First-principles data

Calculations on SiCl<sub>4</sub> in C2/c, monoclinic (at 3 GPa) with HSE06+D3(BJ) yield a lowest optical-branch frequency at the BZ center (negative for an imaginary mode) of 64.06 1/cm. With PET-OMat-S (machine-learned potential), we obtain for Ba2H2Br3Cl in Pm an E<sub>form</sub> of -1.84 eV per atom. With evGW0@r2SCAN, we obtain for LiSn<sub>2</sub>Cl<sub>5</sub> in P1, triclinic a theoretical E<sub>gap</sub> of 4.03 eV. With r2SCAN, we obtain for LaNbO<sub>4</sub> in I4<sub>1</sub>/a, tetragonal (+1.5% uniaxial strain along [001]) a theoretical lowest direct bandgap of 4.780 eV. As measured, LaNbO4 (C2/c) has an optical gap of 4.35 eV (from a fit that allows for excitons, at an unstated temperature, by diffuse reflectance, on a powder).